Computed values

According to r2SCAN, N4NpU2Zr in #10 has a 5f orbital population per Np atom (occupied states) of 3.9, a Np 5f-band center vs. E_F (occupied states) of -1.02 eV, a 4d orbital population per Zr atom (occupied states) of 2.3, a Zr 4d-band center vs. E_F (occupied states) of -3.23 eV, a 2p orbital population per N atom (occupied states) of 3.8 and a N 2p-band center vs. E_F (occupied states) of -4.10 eV. At the r2SCAN+rVV10 level, Bi4P6Se18 in #2 shows a volume of 26.6 Å³/atom. When it is measured, the volume is 26.32 Å³/atom (293 K, diffraction).